Si3CGe2 (Imm2, no. 44), +4.5% (001) biaxial strain | SevenNet-l3i5 (machine-learned potential) (remark: doubtful: it relaxed to a cell whose proportions differ from the given one's by over 8%) | V/N: 18.2 Å³ per atom
ZnTe (F-43m, no. 216) | PET-OMat-S (machine-learned potential) | V/N: 29.5 Å³ per atom; vs measured: volume = 28.22 Å³/atom (diffraction)